Compound	Space group	System	Method	Remark	Volume [Å³/atom]	measured
rhombohedral Zn2STe	R3m	-	SevenNet-l3i5 (machine-learned potential)	-	25	-
cubic Fe2MnPd	Fm-3m	-	r2SCAN	doubtful	13	-
TiS2	P42/mnm	-	GFN1-xTB (tight binding)	doubtful: it relaxed to a cell whose proportions differ from the given one's by over 8%	18	TiS2 (C2/m): volume 39.12 Å³/atom (diffraction)
CCl3F3Si	C2/m	at 2 GPa	r2SCAN+D3(BJ)	-	18	CCl3F3Si (C2/m) at ambient pressure: volume 21.24 Å³/atom (diffraction)
rhombohedral InSnPS6	R3	-	MACE-MPA-0 (machine-learned potential)	-	21	-
Ti3InN	Pm-3m	-2.4% uniaxial strain along [001]	WC	-	14	-
trigonal KWOsO6	P312	-	r2SCAN	-	16	-
tetragonal Ti2NbGe2	P4/mbm	-	r2SCAN	-	16	-
KB2SbO6	R-3	-	PBEsol	-	13	KB2SbO6 (Cc): volume 12.15 Å³/atom (293 K, diffraction)
orthorhombic Co6Fe3Al2In	Immm	-	PBEsol	-	12	-
monoclinic Mg2ZnHg3O6	C2/m	-	MACE-MPA-0 (machine-learned potential)	-	14	-
Co2Al	P63/mmc	-	EAM (force field)	-	13	-